Calculated properties

AlBN2 (#160), P = 2.5 GPa
functional: PBEsol
remark: without LO-TO splitting
highest-frequency Γ mode without LO–TO splitting: 1030 cm^-1

ordered Sn0.25Si0.75 (#42), +3% axial strain along [001] at fixed cross-section
functional: GFN1-xTB (tight binding)
energy difference ΔE with respect to the unstrained lattice: 7.432 meV per atom
tension-positive uniaxial stress: 3.069 GPa

platinum palladium silicide PtPd7Si4 (#25), in the unit cell of PtNi7Si4
functional: PBEsol
calculated bandgap energy: 0.00 eV

ordered Mg0.5Zn0.5O (#166), -2.25% [0001] uniaxial strain
functional: PBE+U+D3(BJ)-ATM
energy difference ΔE with respect to the unstrained lattice: 4.227 meV per atom
tension-positive uniaxial stress: -6.118 GPa

antifluorite potassium hexachlorostannate
functional: PBEsol
calculated smallest valence-to-conduction band gap at the same k-point: 2.340 eV

orthorhombic chromium monoboride, +1% [010] uniaxial strain
functional: PBEsol
lowest optical phonon frequency at Γ (imaginary shown as negative): 281.1 cm^-1

CoNiCu intermetallic (#156)
functional: PBE
total magnetic moment per atom: 0.73 Bohr magnetons per atom

manganese aluminum boride MnAl2B6 (#12)
functional: PBEsol
formation energy from the elements: -0.11 eV atom⁻¹

nickel vanadium chromium antimonide Ni3VCrSb4 (#194)
functional: PBE
maximum local spin moment: 1.450 μB

ordered AlP0.25As0.5Sb0.25 (#25), +2.4% [100] uniaxial strain
functional: HSE06@PBE
calculated smallest valence-to-conduction band gap at the same k-point: 1.481 eV

PdCuSn8 intermetallic (#21)
functional: PET-OMat-S (machine-learned potential)
remark: without LO-TO splitting
highest-frequency Γ mode without LO–TO splitting: 155 cm^-1

Sr2AlTaO6 (P4/mmm)
functional: r2SCAN
formation energy from the elements: -3.35 eV atom⁻¹

TiNbMo2 (C2/m)
functional: LDA
bulk modulus B0: 222 GPa

TiAlI6 (R3), on the lattice of TiCrI6
functional: rVV10
total magnetic moment per atom: 0.12 Bohr magnetons per atom

NiAs-type titanium monoantimonide (#194), initialized in the P63/mmc phase
functional: PBEsol
electronic density of states near the Fermi level (within about 0.2 eV): 0.904 states/eV per atom
average band velocity magnitude at EF: 2.511 10⁵ m/s

yttrium niobate (#119)
functional: HSE06@PBE
calculated bandgap energy: 3.83 eV
lab value: YNbO4 (C2/c): band gap = 4.1 eV (powder, absorption edge and luminescence excitation)

ordered In0.5Ga0.5AlO3 (#8)
functional: MACE-MPA-0 (machine-learned potential)
remark: without LO-TO splitting
highest-frequency Γ mode without LO–TO splitting: 786 cm^-1

zirconium molybdenum ruthenium silicide Zr2MoRu3Si3 (#38)
functional: revTPSS
electronic density of states near the Fermi level (within about 0.2 eV): 0.566 states/eV per atom

lithium indium diselenide (#115)
functional: WC
calculated smallest valence-to-conduction band gap at the same k-point: 1.160 eV
lab value: LiInSe2 (Pna21): band gap = 2.83 eV (298 K)

Ca2NF (P-3m1)
functional: PBE
lowest optical phonon frequency at Γ (imaginary shown as negative): -63.04 cm^-1
orientationally averaged electronic relative permittivity εr,∞: 4.512

ordered MgCl1.5Br0.5 (#187)
functional: PBEsol
calculated bandgap energy: 2.86 eV

platinum telluride PtTe (#166), +2% [1-100] uniaxial strain
functional: LDA
calculated bandgap energy: 0.00 eV
lab value: unstrained PtTe (R-3m): band gap = 0 eV (a metal, no gap)

RhFe (Pm-3m), on the lattice of CoFe
functional: PBE
electronic density of states near the Fermi level (within about 0.2 eV): 1.482 states/eV per atom
average band velocity magnitude at EF: 3.620 10⁵ m/s
spin polarization around the Fermi energy: -29.20 %
maximum local spin moment: 2.392 μB
lab value: unstrained RhFe (Pm-3m): ordered moment = 3.3 μB (for Fe, in the antiferromagnetic phase, by neutron diffraction)

ordered K0.5Na0.5HS (#6), -1% biaxial strain parallel to (001)
functional: PBE
energy difference ΔE with respect to the unstrained lattice: 0.234 meV per atom
average in-plane stress (tensile positive): -0.181 GPa

TaIrCoAl intermetallic (#99)
functional: SevenNet-0 (machine-learned potential)
arithmetic mean of the Voigt and Reuss shear moduli: 42.51 GPa
isotropic Young's modulus in the Voigt–Reuss–Hill (VRH) scheme: 121.6 GPa
C11: 320.9 GPa
C12: 268.4 GPa
C13: 279.8 GPa
C33: 341.8 GPa

monoclinic hafnium oxide (#14)
functional: LDA
calculated smallest valence-to-conduction band gap at the same k-point: 3.970 eV
lab value: smallest direct gap = 5.61 eV (monoclinic, powder, 300 K, diffuse reflectance)

dicalcium silicate (#14)
functional: rigid-ion Morse (force field)
volume per atom: 13.8 Å^3/atom
lab value: volume = 12.32 Å³/atom (diffraction)

cadmium chloride (#166), +4.5% biaxial (0001) strain at constant perpendicular cell length
functional: PET-OMat-S+D3(BJ) (machine-learned potential)
energy difference ΔE with respect to the unstrained lattice: 21.43 meV per atom
average in-plane stress (tensile positive): 2.779 GPa

CaCu5-type lanthanum pentanickel (#191)
functional: PBEsol
electronic density of states near the Fermi level (within about 0.2 eV): 1.011 states/eV per atom
spin polarization around the Fermi energy: -26.91 %
maximum local spin moment: 0.316 μB

In2AsSb (P4/mmm)
functional: PBEsol
formation energy from the elements: 0.01 eV atom⁻¹

alpha-tin
functional: r2SCAN
volume per atom: 35.4 Å^3/atom
lab value: volume = 34.19 Å³/atom (diffraction)

L10 iron platinum, -1.6% biaxial strain parallel to (001)
functional: PBE
a: 2.680 Å
lattice parameter c: 3.827 Å
crystal density: 15.16 g cm⁻³
average nearest-neighbour interatomic distance: 2.680 Å
min. Fe–1NN distance: 2.680 Å
maximum distance from Fe to its first-shell neighbors: 2.693 Å
lab value: unstrained FePt (CuAu type (L1_0), P4/mmm): a = 2.719, c = 3.722 Å (primitive tetragonal cell, c/a = 1.369); unstrained FePt (tetraferroplatinum, tetragonal, P4/mmm): density = 15.16 g/cm³